[r2SCAN+U] rhombohedral Li5Mn7O16 (space group No. 146): compression modulus = 126 GPa
[r²SCAN] tetragonal Fe6H (space group No. 129): compression modulus = 172 GPa
[r²SCAN] tetragonal magnesium sulfide (space group No. 140): compression modulus = 56 GPa [measured: MgS (Fm-3m): bulk modulus = 78.9 GPa (powder, high-pressure equation of state)]
[r²SCAN] NaNiF3 (space group Cmcm): compression modulus = 77 GPa
[r²SCAN] cubic Ba4TiTa3O12 (space group No. 229): compression modulus = 170 GPa
[PBEsol] tetragonal K2Nd2Sb2O (space group No. 139): compression modulus = 35 GPa
[r²SCAN] orthorhombic Fe2Pd3Zn (space group No. 65): compression modulus = 166 GPa
[r2SCAN+U] monoclinic Lu8Cu4Mn3FeO20 (space group No. 6): compression modulus = 149 GPa
[r²SCAN] tetragonal Fe4CoB3 (space group No. 140): compression modulus = 220 GPa
[r²SCAN] trigonal Mg6Ti8N7 (space group No. 162): compression modulus = 111 GPa
[r²SCAN] Mg3NiO4 (space group Pm-3m): compression modulus = 179 GPa
[r²SCAN] tetragonal Nb3Mn5Al2 (space group No. 87): compression modulus = 107 GPa